Q: What does r²SCAN give for the (310) surface of HoNi4Zn8 (No. 139) (nonmagnetic calculation)?
A: The surface energy σ is 1.55 J/m2.

Q: What does r2SCAN+rVV10 give for Sc6Pd7Al16 (No. 225)?
A: The bulk modulus K is 125 GPa.

Task: estimate the r²SCAN result for MgTaN2 (No. 141).
Answer: volume 10.2 Å^3/atom

Q: What does r2SCAN+U give for MgMn5O8 (No. 119) (remark: the magnetic order is undecided)?
A: The maximum atomic magnetic moment μ_max is 4.01 μ_B, the saturation magnetization is 0.37 T and the lowest energy among non-FM spin configurations, referenced to FM is -43 meV per magnetic atom.

Task: estimate the r²SCAN result for the (121) surface of Nd3Mg4Ga4 (No. 71).
Answer: r2SCAN-calculated energy of nondissociative adsorption of H2 -0.25 eV

Task: estimate the r²SCAN result for Cu5Al6 (No. 71).
Answer: lowest energy change on exchanging the positions of two dissimilar atoms 0.89 eV

Q: What does rev-vdW-DF2 give for Ga2Sb2Te5 (No. 164)?
A: The density is 6.34 g/cm3, the energy above the lowest-energy combination of other phases is 77 meV/atom and the density of states at the Fermi energy is 0.39 per eV per atom.

Q: What does HSE give for K2CdTe2 (No. 72)?
A: The calculated minimum direct band gap is 2.74 eV and the calculated energy gap including spin-orbit interaction is 2.47 eV.

Task: estimate the r2SCAN+rVV10 result for the (130) surface of Y4CdS2 (No. 63).
Answer: work function φ 3.25 eV

Task: estimate the the study of adsorption in BEEF-vdW (on RPBE's structures) result for the (110) surface of LaPt5Ge2 (No. 71).
Answer: BEEF-vdW ensemble standard deviation of the CO adsorption energy 0.24 eV

Task: estimate the r2SCAN+rVV10 result for Nb9O21(AsO4) (No. 5).
Answer: bulk modulus K 166 GPa

Task: estimate the HSE result for Ag2ZnAlF7 (No. 74).
Answer: calculated minimum direct band gap 3.89 eV

Q: What does r2SCAN+rVV10 give for Ag3TaS4 (No. 215)?
A: The calculated VBM–CBM gap is 2.01 eV.

Q: What does r²SCAN give for the (112) surface of Sc2RuGa8 (No. 123)?
A: The work function φ is 4.10 eV.

Q: What does r2SCAN with the RPA's correction give for a neutral O vacancy in LaPd3O4 (Pm-3n)?
A: The O vacancy formation energy with RPA correction is 2.66 eV.

Task: estimate the r²SCAN result for the (101) surface of Cu9In11Se20 (No. 82).
Answer: surface energy σ 0.31 J/m2

Q: What does GGA-PBEsol give for Ti2GeSi3 (C2221)?
A: The volume is 14.2 Å^3/atom.

Q: What does r2SCAN+rVV10 give for AgMg2AlSe4 (No. 121)?
A: The density is 4.12 g/cm3, the energy above the lowest-energy combination of other phases is 10 meV/atom and the cohesive energy Ec is 3.75 eV/atom.

Task: estimate the r²SCAN result for zinc-blende BePo (No. 216).
Answer: formation enthalpy -0.14 eV/atom

Measurements on ZnGeN2 (Pna21) find a band gap of 3.4 eV (beta-NaFeO2-type orthorhombic, powder, UV-vis diffuse reflectance).
Q: What does DD-RSH-CAM give for beta-NaFeO2-type ZnGeN2 (atoms: as cut)?
A: The calculated DD-RSH-CAM band gap is 3.81 eV.

Q: What does r²SCAN give for CaZn5 (No. 191)?
A: The density is 5.97 g/cm3, the energy above the lowest-energy combination of other phases is -20 meV/atom, the cohesive energy Ec is 1.84 eV/atom and the density of states at the Fermi energy is 0.31 per eV per atom.

Task: estimate the r²SCAN result for ScVGe (I4/mmm).
Answer: bulk modulus K 97 GPa

Task: estimate the r²SCAN result for Y3MgAl2 (P-3m1).
Answer: bulk modulus K 59 GPa

Q: What does r²SCAN give for the (110) surface of Y3WO7 (No. 20)?
A: The surface energy σ is 1.13 J/m2.